compound & symmetry & system & functional & remark & result & experimental value \\
\hline
gadolinium aluminate (GdAlO$_{3}$) & R$\bar{3}$c, rhombohedral & - & MACE-MPA-0 (machine-learned potential) & - & volume 11 Å³/atom & GdAlO3 (Pnma): volume 10.38 Å³/atom (295 K, diffraction) \\
CsIrTe$_{2}$ & R$\bar{3}$m, rhombohedral & - & DD-RSH-CAM & - & theoretical band gap 1.6 eV & - \\
Hg3ZnSeTe3 & Cm & - & r2SCAN meta-GGA & - & shear modulus (Hill average) 15.45 GPa; Young's modulus (Hill average) 41.46 GPa; Poisson's ratio (Hill average) 0.342; longitudinal speed of sound in a polycrystal 2.969 km/s; transverse speed of sound in a polycrystal 1.455 km/s; elastic Debye temperature 153.1 K & - \\
NaAg4Br5 & I4/mmm & - & PET-OMat-S (machine-learned potential) & without LO-TO splitting & highest zone-center phonon 154 cm-1 & - \\
Mo$_{2}$B$_{3}$ & Imm2, orthorhombic & - & r2SCAN-L & - & formation energy -0.3 eV/atom & - \\
LiNaMoO$_{4}$ & I$\bar{4}$, tetragonal & - & BEEF-vdW & doubtful & hole mass (harmonic mean over directions) 7.003 m_e & - \\
Fe$_{2}$BiNbO$_{6}$ & R3, rhombohedral & - & r2SCAN+rVV10 & - & lowest optical phonon at the zone centre (negative if imaginary) -104.0 cm⁻¹ & - \\
Cs$_{2}$PdH$_{6}$ & Fm$\bar{3}$m, cubic & - & DFT-LDA & - & bulk modulus 16 GPa & - \\
Hf2SSe2Te & P3m1 & -0.75% uniaxial strain along [11-20] & rVV10 & - & density of states within about 0.2 eV of the Fermi level 0.230 states/eV per atom; energy relative to the unstrained cell 0.388 meV/atom; uniaxial stress, positive in tension -0.662 GPa & - \\
Sc6CoO12 & R-3 & - & GGA-PBEsol & - & density of states within about 0.4 eV of the Fermi level 0.499 states/eV per atom; spin polarisation near the Fermi level -49.90 %; largest spin moment on one atom 1.541 μB & - \\
RbPSSe$_{2}$ & Immm, orthorhombic & - & PET-OMAD-S (machine-learned potential) & - & formation energy -0.6 eV/atom & - \\
InPtPd$_{2}$ & P4/mmm, tetragonal & - & DFT-LDA & - & formation energy -0.4 eV/atom & - \\